Calculated properties

We ran r2SCAN+D3(BJ)-ATM on alpha-gallium nitride (-0.75% biaxial strain in the (0001) plane) and found that its calculated VBM–CBM gap is 2.43 eV. In the lab, unstrained GaN (wurtzite, P63mc) shows a band gap of 3.5 eV.
When an ultrathin sheet of ordered AlSe0.5S0.5 is calculated with HSE06, the calculated VBM–CBM gap is 2.79 eV.
We ran r²SCAN on cubic Ti4CN3 (space group Pm-3m, No. 221) and found that its calculated VBM–CBM gap is 0.00 eV.
When TiCrCSi (space group R3m) (-3% uniaxial strain along [0001]) is calculated with LDA, the calculated VBM–CBM gap is 0.00 eV.
When P2Te3 (space group Pnma) (-3% biaxial strain in the (100) plane, other dimensions held) is calculated with LDA, the calculated VBM–CBM gap is 0.00 eV.
When trigonal ordered Sc0.5Ga0.5N (space group P3m1, No. 156) (at 5 GPa) is calculated with HSEsol, the calculated VBM–CBM gap is 3.53 eV.
When hexagonal ordered W0.5Mo0.5S2 (space group P-6m2, No. 187) (+2% biaxial strain in the (0001) plane) is calculated with HSE06, the calculated VBM–CBM gap is 1.01 eV. In the lab, unstrained W0.5Mo0.5S2 (alloy, P63/mmc) shows a band gap of 1.4 eV (photoluminescence at ambient conditions).
We ran PBE+D4 on pyrite-type ZnSe2 (space group Pa-3) and found that its calculated VBM–CBM gap is 0.71 eV.
We ran PBE0 on rhombohedral silver chromium diselenide (AgCrSe2) (space group R3m, No. 160) (-0.5% biaxial strain in the (0001) plane) and found that its calculated VBM–CBM gap is 1.55 eV. In experiments on unstrained AgCrSe2 (ordered layered phase, R3m), the band gap is 0.5 eV (single crystal, optical conductivity from reflectivity).
We ran r2SCANh on tetragonal Si2CO2 (space group I-4m2, No. 119) and found that its calculated VBM–CBM gap is 3.98 eV.
When Ag2MgZnH6 (space group Fm-3m) is calculated with PBEsol, the calculated VBM–CBM gap is 0.00 eV.
When NbSe2F (space group Amm2) is calculated with PBE0 (remark: doubtful: the run may have ended in a false, metastable or unconverged electronic or spin state), the calculated VBM–CBM gap is 0.58 eV.